DFT results

| Crystal | Symmetry | System | Functional | Remark | Result | measured |
|---|---|---|---|---|---|---|
| BaAg2PbSSe3 | Cm | on the lattice of BaAg2GeSSe3 | DFT-PBEsol | - | density of states within about 0.2 eV of the Fermi level 0.543 states/eV per atom | - |
| MnFe$_3$Co$_3$ | Fmm2, orthorhombic | - | DFT-r2SCAN | - | density of states within about 0.2 eV of the Fermi level 0.539 states/eV per atom; spin polarisation near the Fermi level -42.73 %; largest spin moment on one atom 3.325 μB | - |
| YV$_2$Ru$_3$ | P4/mmm, tetragonal | external pressure of 3 GPa | r2SCAN-L | doubtful: the average over energy may be far from the value at the Fermi level itself, and can even change the other way | density of states within about 0.2 eV of the Fermi level 0.854 states/eV per atom | - |
| WSi | P2$_1$3, cubic | - | DFT (LDA) | - | density of states within about 0.2 eV of the Fermi level 0.581 states/eV per atom | - |
| Cs$_2$LiVI$_6$ | P-3m1, trigonal | - | DFT-r2SCAN | - | density of states within about 0.2 eV of the Fermi level 0.546 states/eV per atom; spin polarisation near the Fermi level 99.94 %; largest spin moment on one atom 2.053 μB | - |
| YAlI | P-3m1 | - | DFT (LDA) | - | density of states within about 0.2 eV of the Fermi level 0.382 states/eV per atom | - |
| Ta$_3$PdAu$_2$ | P4/mmm, tetragonal | fixed Ta$_3$PdPt$_2$ cell | DFT-r2SCAN | - | density of states within about 0.2 eV of the Fermi level 0.581 states/eV per atom | - |
| Cu$_2$NiAl$_3$ | P4/mmm, tetragonal | fixed Ru$_2$NiAl$_3$ cell | DFT-HSE06 | - | density of states within about 0.2 eV of the Fermi level 0.154 states/eV per atom | - |
| L10 CoPt | P4/mmm | -0.75% biaxial strain in the (001) plane | DFT-r2SCAN | - | density of states within about 0.2 eV of the Fermi level 0.727 states/eV per atom; mean Fermi velocity 4.678 10⁵ m/s; spin polarisation near the Fermi level -58.07 %; largest spin moment on one atom 2.152 μB; mean in-plane stress, positive in tension -3.196 GPa | CoPt (P4/mmm): ordered moment = 1.7 μB (for Co, on a powder) |
| Au$_2$In$_3$Bi$_2$ | Fmm2, orthorhombic | - | v2-sregTM | - | density of states within about 0.2 eV of the Fermi level 0.435 states/eV per atom | - |
| Ru$_2$NiSnSi$_2$ | P4/mmm, tetragonal | - | LAK | - | density of states within about 0.2 eV of the Fermi level 0.352 states/eV per atom | - |
| NpIr$_2$Si$_2$ | P4/nmm, tetragonal | uniaxial strain ∥ [001]: +0.75% | DFT-PBEsol | not the ground state | density of states within about 0.2 eV of the Fermi level 1.870 states/eV per atom; spin polarisation near the Fermi level 74.46 %; largest spin moment on one atom 3.307 μB; energy relative to the unstrained cell 0.623 meV/atom; uniaxial stress, positive in tension 1.524 GPa | - |
| RuCoCu$_2$Al$_6$ | P3m1, trigonal | - | mBEEF | - | density of states within about 0.2 eV of the Fermi level 0.345 states/eV per atom | - |
| URhGa5 | P4/mmm | +2.4% uniaxial strain along [100] | MS1 | - | density of states within about 0.2 eV of the Fermi level 0.587 states/eV per atom | - |
| BaCeMn2O6 | P4/mmm | - | DFT-PBEsol | - | density of states within about 0.2 eV of the Fermi level 0.898 states/eV per atom; spin polarisation near the Fermi level 75.41 %; largest spin moment on one atom 2.861 μB | - |
| Fe$_3$PtNi$_2$ | Cmmm, orthorhombic | - | DFT-PBEsol | - | density of states within about 0.2 eV of the Fermi level 0.625 states/eV per atom; spin polarisation near the Fermi level -39.29 %; largest spin moment on one atom 2.696 μB | - |
| Ti$_3$Mg$_5$ | Pmmm, orthorhombic | - | DFT-PBEsol | - | density of states within about 0.2 eV of the Fermi level 0.985 states/eV per atom; spin polarisation near the Fermi level -2.98 %; largest spin moment on one atom 0.575 μB | - |
| CrNbF$_6$ | P4/mmm, tetragonal | FM spin arrangement | mBEEF | - | density of states within about 0.2 eV of the Fermi level 0.337 states/eV per atom; spin polarisation near the Fermi level -34.06 %; largest spin moment on one atom 3.164 μB | - |
| Ta$_2$Rh$_2$GaAl | P-6m2, hexagonal | - | optB88-vdW | - | density of states within about 0.2 eV of the Fermi level 0.523 states/eV per atom | - |
| LiZrPtIn | P4/nmm, tetragonal | - | vdW-DF | - | density of states within about 0.2 eV of the Fermi level 0.220 states/eV per atom | - |
| Ta$_2$Nb$_7$ | C2/m, monoclinic | external pressure of 8 GPa | MS-PBEl | - | density of states within about 0.2 eV of the Fermi level 1.368 states/eV per atom | - |
| Li$_7$Ni$_3$ | C2/m, monoclinic | - | DFT (LDA) | - | density of states within about 0.2 eV of the Fermi level 0.547 states/eV per atom | - |
| HfZr$_4$N$_5$ | I4/mmm, tetragonal | - | LAK | - | density of states within about 0.2 eV of the Fermi level 0.316 states/eV per atom | - |
| MnFePtNi | Pmmm, orthorhombic | - | DFT-PBEsol | doubtful | density of states within about 0.2 eV of the Fermi level 1.268 states/eV per atom; mean Fermi velocity 2.734 10⁵ m/s; spin polarisation near the Fermi level 14.74 % | - |
| Mg2TiPb | P4/mmm | - | SG4 | - | density of states within about 0.2 eV of the Fermi level 0.663 states/eV per atom; mean Fermi velocity 3.716 10⁵ m/s; shear modulus (Hill average) 44.01 GPa; Young's modulus (Hill average) 108.0 GPa; elastic constant C11 115.1 GPa; elastic constant C12 54.17 GPa | - |
| Sc$_2$Ti$_3$N$_4$ | P-3m1, trigonal | - | optPBE-vdW | - | density of states within about 0.2 eV of the Fermi level 0.478 states/eV per atom | - |
| SrAl$_6$ | P4/mmm, tetragonal | - | DFT (LDA) | - | density of states within about 0.2 eV of the Fermi level 0.330 states/eV per atom | - |
| Fe3Ir | P63/mmc | - | vdW-DF3-opt2 | - | density of states within about 0.2 eV of the Fermi level 1.211 states/eV per atom | - |
| Co$_6$N | P-31m, trigonal | FM spin arrangement | vdW-DF-C09 | - | density of states within about 0.2 eV of the Fermi level 1.241 states/eV per atom; spin polarisation near the Fermi level -48.89 %; largest spin moment on one atom 1.276 μB | - |
| MnFeGe | P6$_3$/mmc, hexagonal | external pressure of 3 GPa | OFR2 | - | density of states within about 0.2 eV of the Fermi level 0.593 states/eV per atom; spin polarisation near the Fermi level -2.41 %; largest spin moment on one atom 2.480 μB | - |
| ZrNiZnSi$_2$ | I-4m2, tetragonal | - | DFT-r2SCAN | - | density of states within about 0.2 eV of the Fermi level 0.258 states/eV per atom; shear modulus (Hill average) 74.75 GPa; Young's modulus (Hill average) 193.2 GPa; elastic constant C11 245.0 GPa; elastic constant C12 99.31 GPa; elastic constant C13 112.5 GPa | - |
| NbSn$_2$Se$_6$ | C2/m, monoclinic | external pressure of 2 GPa | rVV10 | - | density of states within about 0.2 eV of the Fermi level 0.257 states/eV per atom | - |